Simulation summary

ZrIn2Zn [I4/mmm] by TPSS → volume 20.4 Å³/atom
Ta3Ru [Immm, no. 71] by r²SCAN → volume 16.8 Å³/atom
Sr6ZrO8 [Fm-3m, no. 225], +4.5% uniaxial strain along [111] by vdW-DF3-opt2 → volume 17.7 Å³/atom
HgSe [P42/mnm, no. 136] by Stillinger-Weber (force field) → volume 30.3 Å³/atom [measured: HgSe (F-43m): volume 28.15 Å³/atom (diffraction)]
InBi [P4/nmm, no. 129] by HSE06 → volume 30.6 Å³/atom [measured: volume 29.88 Å³/atom (diffraction)]
NbTi2C2N [P3m1] by PBEsol → volume 10.1 Å³/atom
ordered In0.25Ga0.25Al0.5Sb [P-4m2, no. 115], at 3 GPa by PBEsol+D3 → volume 28.7 Å³/atom
Au3Ag [Fmmm] by PBEsol (remark: doubtful: it relaxed to a cell whose proportions differ from the given one's by over 8%) → volume 16.9 Å³/atom
Mn2NiMoO6 [R3, no. 146] by PBEsol → volume 9.7 Å³/atom
Mg2Cd5STe6 [R3m], +2.4% biaxial strain in the (0001) plane by B3LYP+SOC → volume 35.9 Å³/atom
LaZnGa [P63/mmc, no. 194] by PET-OMat-S (machine-learned potential) → volume 23.5 Å³/atom
ZrAgZn2 [Fm-3m, no. 225] by r²SCAN → volume 16.6 Å³/atom
GdFe2Si2 [I4/mmm] by r²SCAN (remark: doubtful: the cell isn't fully relaxed) → volume 15.1 Å³/atom
AuGaTe2 [P1] by HISS (remark: doubtful: it relaxed to a cell whose proportions differ from the given one's by over 8%) → volume 31.1 Å³/atom
ordered BaZn2CdAl0.5Ga0.5 [Amm2, no. 38] by PET-MAD-S 1.6 (machine-learned potential) → volume 23.6 Å³/atom
orthorhombic CaGeO3 perovskite, +1% uniaxial strain along [001] by SevenNet-l3i5 (machine-learned potential) → volume 10.9 Å³/atom [measured: unstrained CaGeO3 (Pnma): volume 10.32 Å³/atom (diffraction)]